Computed values

monoclinic Pb3S4Sn [C2/c], -1.5% uniaxial strain along [001], other dimensions held
functional: HSE03
calculated smallest valence-to-conduction band gap at the same k-point: 0.225 eV

CuAl2-type FeGe2
functional: GGA-PBEsol
spin polarisation near the Fermi level: -24.89 %
maximum local spin moment: 1.167 Bohr magnetons
lab value: ordered moment = 1.2 μB (tetragonal Al2Cu type, for Fe)

monoclinic FeRbSe2 [C2/c]
functional: SCAN0
magnetic moment: 0.0 μB per atom

orthorhombic As4Cu4Y3 [Immm]
functional: r²SCAN+rVV10
DOS within ~0.4 eV of EF: 0.380 states/eV per atom

tetragonal AsCaHMn [P4/nmm], at 15 GPa
functional: GGA-PBEsol
magnetic moment: 0.4 μB per atom

monoclinic C2Sr
functional: GGA-PBEsol
θD from the mean sound velocity: 260.9 K

orthorhombic B2CoFe [Pmc2_1]
functional: AM05
remark: doubtful: it includes the strain energy of another functional's geometry
enthalpy of formation: -0.5 eV atom⁻¹

tetragonal Gd2InZn2 [P4/mbm]
functional: HSE12s
calculated band gap: 0.0 eV

cubic C6FeMnN6Rb2 [Fm-3m]
functional: PBEsol+DMFT
highest long-lived on-site d-electron moment in the paramagnetic (PM) phase: 4.751 Bohr magnetons
largest instantaneous d-shell magnetic moment: 4.776 Bohr magnetons

tetragonal Cu4Ni3Ru [P-4m2]
functional: PET-OMat-S (machine-learned potential)
average volume per atom: 12 Å³/atom

Sr4Sb2Se [I4/mmm]
functional: HSE
me*: 0.14 m0

Zr4FeNi [I422]
functional: r²SCAN
second-order elastic constant C33: 164.0 GPa
second-order elastic constant C44: 31.71 GPa
ν_VRH: 0.400